Computed values

Within r²SCAN, β-Si3N4 (space group P63/m) (-3% uniaxial strain along [1-100], other dimensions held) is found to have a hole conductivity effective mass (directional harmonic mean) of 0.973 m₀, a ΔE vs. the undeformed cell of 12.92 meV per atom and a longitudinal stress in uniaxial tension (+) or compression (−) of -13.32 GPa.
Pb2ZrHfO6 (space group No. 123) was studied in GGA-PBEsol (remark: doubtful), where its hole conductivity effective mass (directional harmonic mean) equals 1.613 m₀.
Within GGA-PBE, MgCr2O4 (space group No. 36) (uniaxial strain ∥ [001]: +0.5%) (remark: doubtful) is found to have a hole conductivity effective mass (directional harmonic mean) of 8.611 m₀.
Within r²SCAN, ordered Ga0.875Al0.125N (space group No. 8) is found to have a hole conductivity effective mass (directional harmonic mean) of 0.481 m₀.
Within LDA (VWN), hexagonal WS2 ((0001) in-plane biaxial strain of -1.5%) is found to have a hole conductivity effective mass (directional harmonic mean) of 0.752 m₀. In the lab, WS2 (single layer, P63/mmc) shows a hole mass of 0.39 m_e (monolayer, film, 300 K, parabolic fit of ARPES bands).
Within GGA-PBE, Zn3P2O8 (space group C2/c) (+2.4% uniaxial strain along [001], other dimensions held) (remark: doubtful) is found to have a hole conductivity effective mass (directional harmonic mean) of 3.402 m₀.
Within LDA, Al4Se3S (space group P3m1) is found to have a hole conductivity effective mass (directional harmonic mean) of 0.406 m₀.
A sheet of GeSb2SeTe3 (both in-plane lattice constants changed by -2.4%) was studied in RPBE, where its hole conductivity effective mass (directional harmonic mean) equals 0.248 m₀.